When a 2D slab of GaSe is calculated with PBEsol, the electron affinity is 3.78 eV.
We ran PET-OMat-S (machine-learned potential) on tetragonal GeSc2Se4 (space group I-4m2, no. 119) and found that its energy of formation is -1.19 eV per atom.
We ran PBE on GaN (space group P63/mmc) (on the lattice of AlN) and found that its mean distance to the nearest neighbour is 1.914 Å and its mean distance from the Ga site to its 5 nearest neighbours is 1.983 Å.
We ran PBEsol on rhombohedral B2NP (space group R3m, no. 160) and found that its lowest optical phonon at the zone centre (negative if imaginary) is 289.1 cm⁻¹.
When tetragonal Al2NiTi (space group I4/mmm, no. 139) (+3% uniaxial strain along [001]) is calculated with MEAM (force field) (remark: doubtful: it relaxed to a cell whose proportions differ from the given one's by over 8%), the volume is 15.1 Å³ per atom.
When orthorhombic CGe2Si2Zr (space group Imm2, no. 44) is calculated with PBEsol (remark: doubtful), the density of states within about 0.2 eV of the Fermi level is 0.327 states/eV per atom.
When orthorhombic N2OTi2 (space group Cmc21, no. 36) is calculated with MACE-MPA-0 (machine-learned potential), the shear modulus (Hill average) is 25.72 GPa, the Young's modulus (Hill average) is 68.58 GPa, the Poisson's ratio (Hill average) is 0.333, the longitudinal speed of sound in a polycrystal is 6.112 km/s, the transverse speed of sound in a polycrystal is 3.056 km/s and the elastic Debye temperature is 398.1 K.
We ran PBEsol on CoCu (space group Pmm2) and found that its density of states within about 0.2 eV of the Fermi level is 1.080 states/eV per atom, its spin polarisation near the Fermi level is -68.68 % and its largest spin moment on one atom is 1.537 μB.
When a 2D slab of CdS is calculated with HSE06@PBE, the ionization potential is 5.78 eV.
When trigonal Co2RuSi6 (space group P-3m1, no. 164) (+1% biaxial strain in the (11-20) plane) is calculated with r2SCAN (remark: doubtful), the energy relative to the unstrained cell is 2.316 meV/atom.
We ran PBEsol on HfGe2SiO8 (space group Pmmm) (remark: doubtful: it includes the strain energy of another functional's geometry) and found that its energy of formation is -2.32 eV per atom.
When tetragonal Fe2NiRh (space group P4/mmm, no. 123) (-1.5% uniaxial strain along [001]) is calculated with PBE, the volume is 12.5 Å³ per atom.
We ran PBE on wurtzite GaP and found that its energy of formation is -0.40 eV per atom. Measurements on GaP (sphalerite, F-43m) find a formation enthalpy of -24.4 kcal/mol (298 K, dissociation pressure).
We ran r2SCAN on orthorhombic KNO2 (space group Imm2, no. 44) and found that its lowest optical phonon at the zone centre (negative if imaginary) is 93.68 cm⁻¹.
We ran r2SCAN on cubic AgNi2Sn (space group Fm-3m, no. 225) (+2.4% biaxial strain in the (111) plane) and found that its density of states at the Fermi level is 0.553 states/eV per atom, its mean Fermi velocity is 6.401 10⁵ m/s, its energy relative to the unstrained cell is 13.46 meV/atom and its mean in-plane stress, positive in tension is 6.024 GPa.
We ran PET-OMAD-S (machine-learned potential) on RbMgBi (space group P4/nmm) and found that its bulk modulus is 18 GPa.
We ran RPBE on orthorhombic O5Ta2 (space group Cmmm, no. 65) (+4.5% biaxial strain in the (001) plane, other dimensions held) and found that its theoretical smallest direct gap is 2.697 eV. In the lab, unstrained O5Ta2 (Amm2) shows a band gap of 4.0 eV (powder, diffuse reflectance).
We ran r2SCAN on rhombohedral CdTi (space group R-3m, no. 166) and found that its volume is 18.8 Å³ per atom. In the lab, CdTi (P4/nmm) shows a volume of 18.88 Å³/atom (diffraction).
We ran PBEsol on monoclinic HfO4V (space group Pc, no. 7) (spins ferromagnetic) and found that its volume is 10.4 Å³ per atom.
We ran PBE on rhombohedral Mn6Si4Zn (space group R-3m, no. 166) and found that its lattice constant a is 5.026 Å and its lattice constant c is 18.77 Å.
When MnO3Ti-II is calculated with PBEsol, the volume is 10.5 Å³ per atom. Experimentally, MnO3Ti (R-3) has a volume of 10.89 Å³/atom (diffraction).
When tetragonal AlBi2O6Sc (space group P4/mmm, no. 123) (at 1.5 GPa) is calculated with PBEsol (remark: doubtful), the hole mass (harmonic mean over directions) is 1.488 m_e.
We ran SevenNet-l3i5 (machine-learned potential) on Re3Mn3In2C2 (space group P4mm) (-0.5% biaxial strain in the (110) plane) (remark: not the ground state) and found that its energy relative to the unstrained cell is 0.642 meV/atom and its mean in-plane stress, positive in tension is -1.519 GPa.
We ran MACE-MPA-0 (machine-learned potential) on tetragonal AlLaO6PbTi (space group P4/nmm, no. 129) and found that its bulk modulus is 184 GPa.